crystal	space group	system	method	remark	result	experiment
intermetallic LaCuPb	P6_3/mmc	-	r2SCAN meta-GGA	-	volume 25.9 Å³ per atom	-
calcium thorium fluoride CaThF6	Cmme	-	r2SCAN meta-GGA	-	density 5.27 g/cm³; energy above competing phases 52 meV/atom; cohesive energy 5.98 eV/atom	-
H2O	Cmc21	-	HSE06 hybrid DFT	-	net moment 0.00 μB per atom	-
lithium cobalt oxide LiCoO2	Pna2_1	transition: Néel	r2SCAN+U fit to orders, Monte Carlo	-	Néel temperature by the fit to orders 323 K	-
Cu2SrSiSe4	Ama2	-	DFT (PBE)	-	density 4.43 g/cm³; energy above competing phases 101 meV/atom; cohesive energy 3.61 eV/atom	-
strontium manganese telluride Sr4MnTe5	R-3m	-	r2SCAN meta-GGA	-	energy of formation -1.69 eV per atom	-
ZnCu3SiP7	P-1	-	a learned potential, on a structure that the potential relaxed and DFT didn't	-	volume by a learned potential, on a structure that it relaxed and DFT didn't 16.52 Å³ per atom; formation energy by a learned potential, on a structure that it relaxed and DFT didn't -0.140 eV per atom; energy above rivals by a learned potential, on a structure that it relaxed and DFT didn't 82 meV per atom	-
intermetallic LiSn	I4_1/a	-	r2SCAN meta-GGA	-	volume 23.0 Å³ per atom	LiSn (P2/m): volume = 20.53 Å³/atom (diffraction)
Ba2SiSe4	P2_1/m	-	r2SCAN meta-GGA	-	energy of formation -1.71 eV per atom	-
TcRhSi2	P21	-	r2SCAN meta-GGA	-	energy of formation -0.66 eV per atom	-
intermetallic LiAuSn	F-43m	-	r2SCAN meta-GGA	-	energy of formation -0.41 eV per atom	-
manganese nickel gallium germanide Mn2Ni4GaGe	C2/m	-	r2SCAN meta-GGA	-	volume 12.0 Å³ per atom	-
intermetallic LiTaOsAl	F-43m	-	DFT (PBE)	-	volume 14.7 Å³ per atom	-
tungsten molybdenum oxide WMoO6	R3m	-	HSE06 hybrid DFT	-	calculated least direct gap 3.48 eV; density 5.58 g/cm³	-
rubidium lithium tungsten chloride Rb2LiWCl6	Fm-3m	-	r2SCAN+rVV10	-	volume 24.6 Å³ per atom	-
MnGeO3	Pnna	-	r2SCAN+U	-	energy of formation -1.94 eV per atom	-
perovskite NiLiH3	-	-	r2SCAN meta-GGA	-	density of H s states at the Fermi level 0.043 per eV per atom of any kind	-
BeHF	P2_1/c	-	r2SCAN+rVV10	-	calculated excess of a free layer's least direct gap over its band gap 0.00 eV; depth of a free layer's highest filled level below the vacuum's 7.27 eV; step in the vacuum level across a free layer 0.00 eV; calculated excess of a free layer's band gap over the crystal's 0.67 eV; net moment of a free layer 0 μB per nm²	-
zircon-type YAsO4	I4_1/amd	-	r2SCAN+rVV10	-	density 4.85 g/cm³; energy above competing phases 9 meV/atom; cohesive energy 5.81 eV/atom	density = 4.866 g/cm³ (chernovite, single crystal, calculated from X-ray cell)
calcium iridium silicide CaIrSi	P4/nmm	-	DFT (PBE)	-	density 7.24 g/cm³; energy above competing phases 8 meV/atom; cohesive energy 5.40 eV/atom; states at Fermi level 0.53 per eV per atom	-
cobalt nickel phosphide Co2Ni2P	P4/nmm	-	r2SCAN meta-GGA	the magnetic order is undecided	largest atomic moment 1.34 μB; magnetisation 0.63 T; size of the spin polarisation at Fermi level 55 %; lead of parallel spins over the best other order 1 meV per magnetic atom	-
europium rhenium oxide EuRe2O8	P-3m1	-	r2SCAN+rVV10	-	net moment 0.64 μB per atom	-
yttrium chromium germanide YCr2Ge2	I4/mmm	-	DFT (PBE)	-	energy of formation -0.38 eV per atom	-
lithium barium tin sulfide Li2BaSnS4	I-42m	-	TASK	-	calculated excess of the least direct gap over the band gap in TASK 0.00 eV	-
manganese cobalt rhodium arsenide Mn3CoRh2As3	Amm2	-	r2SCAN meta-GGA	-	energy of formation -0.44 eV per atom	-
radium lead tungsten oxide Ra2PbWO6	C2/m	-	r2SCAN meta-GGA	-	energy of formation -2.49 eV per atom	-
thallium osmium oxide TlOsO4	I4_1/a	-	HSE06 hybrid DFT	-	band gap by HSE06 1.11 eV	-
rock-salt CaS	Fm-3m	-	r2SCAN+rVV10	-	volume 22.8 Å³ per atom	volume = 23.03 Å³/atom (diffraction)
HoCo2Si2	I4/mmm	-	DFT (PBE)	-	energy of formation -0.83 eV per atom	-
zinc titanium oxide Zn2TiO4	Imma	-	DFT (PBE)	-	volume 11.2 Å³ per atom	Zn2TiO4 (P4322): volume = 10.81 Å³/atom (diffraction)
NaCaMnO4	Imma	-	r2SCAN+U	-	energy of formation -2.08 eV per atom	-
alpha-Ta5Si3	I4/mcm	-	DFT (PBE)	-	net moment 0.00 μB per atom	-